Calculated properties

formula	symmetry	functional	remark	mean atomic volume [Å^3/atom]	measured
α-AgGaO2	R-3m	DFT-LDA	-	11.5	AgGaO2 (Pna21): volume = 13.59 Å³/atom (293 K, diffraction)
Y2RuNi	P4/mmm	GGA-PBEsol	-	18.7	-
SnTe	R3m	PET-MAD-S 1.6 (machine-learned potential)	-	32.7	SnTe (Fm-3m): volume = 31.45 Å³/atom (diffraction)
WIr2Rh	Cmcm	BEEF-vdW	-	14.7	-
SnS2	Pnnm	DFT-LDA	doubtful: it relaxed to a cell whose proportions differ from the given one's by over 8%	23.1	-
MgPd5As	P4/mmm	GGA-PBEsol	-	15.4	-
Hg3ZnSe2Te2	R3m	PET-OMat-S (machine-learned potential)	-	32.0	-
Al	P6/mmm	GGA-PBEsol	-	16.9	Al (Fm-3m): volume = 16.41 Å³/atom (diffraction)